First-principles data

crystal  symmetry  functional  volume [Å³ per atom]  measured
RuOsSi4  Cmce  r2SCAN  14.0  -
Nd2Zn6PbGe2  Amm2  r2SCAN  19.7  -
CsTlIn2O4  I-4, tetragonal  r²SCAN+rVV10  19.4  -
TlCuO  I4/m  r²SCAN+U  20.1  -
SbAs3  R3  r²SCAN+rVV10  25.7  -
Ga4SiO8  C2/m, monoclinic  r2SCAN  10.4  -
Hg2WO4  C2/c, monoclinic  HSEsol  16.2  -
Zr3B3N  Cmcm, orthorhombic  PBEsol  11.5  -
Ca2PbS3  Cmcm, orthorhombic  r²SCAN+rVV10  24.1  -
TiNi2Zn  Fm-3m, cubic  r2SCAN  12.3  -
Li2Mn5O10  P-1, triclinic  r²SCAN+U  10.3  -
GaVO4  I41md  r²SCAN+U  9.8  -
LiZrPtIn  F-43m  r2SCAN  17.2  -
ZnGa4ON4  P3m1, trigonal  r2SCAN  11.5  -
K2ZrSb2Se6  C2/m, monoclinic  r²SCAN+rVV10  29.8  -
CsI2Cl5  P21/m, monoclinic  r²SCAN+rVV10  32.6  -
SrCaAg2As2  P-3m1  rev-vdW-DF2  23.3  -
Rb2KBi2ScS6  P-3m1, trigonal  r²SCAN+rVV10  26.4  -
Pt5BeSi2  P4/nmm, tetragonal  r2SCAN  14.4  -
Tm3Ni2TaO9  P21/c, monoclinic  r²SCAN+U  11.2  -
ScAlO3  P63cm, hexagonal  HSE06  10.2  ScAlO3 (Pnma): volume = 9.30 Å³/atom (283 K, diffraction)
layered perovskite BaLa2In2O7  -  r2SCAN  15.3  volume = 15.18 Å³/atom (diffraction)
ordered Cs0.75K0.25Se  Immm, orthorhombic  r²SCAN+rVV10  41.6  -
Na2Zn11Al6  R-3m  PBEsol  16.3  -